Calculated properties

SiS₂ (silicon(IV) sulfide) (space group Pna2₁, #33), (001)-plane biaxial strain: +1.5%
functional: HSE06
V/N: 23.1 Å^3/atom
measured: unstrained SiS2 (I-42d): volume = 21.34 Å³/atom (diffraction)